DFT results

With r²SCAN+rVV10, we obtain for NiSnO2(OH)2 (P2_1, No. 4) a mean atomic volume of 8.7 Å^3/atom.
Calculations on Rb3Fe4(PO4)4 (P1) with DFT-r2SCAN yield a mean atomic volume of 16.1 Å^3/atom.
Calculations on MgCd2WO6 (C2/m, No. 12) with r²SCANh yield a mean atomic volume of 11.4 Å^3/atom.
Calculations on Cu3TeS3Cl (R3m, No. 160) with r²SCAN+rVV10 yield a mean atomic volume of 19.7 Å^3/atom. Measurements on it find a volume of 20.34 Å³/atom (293 K, diffraction).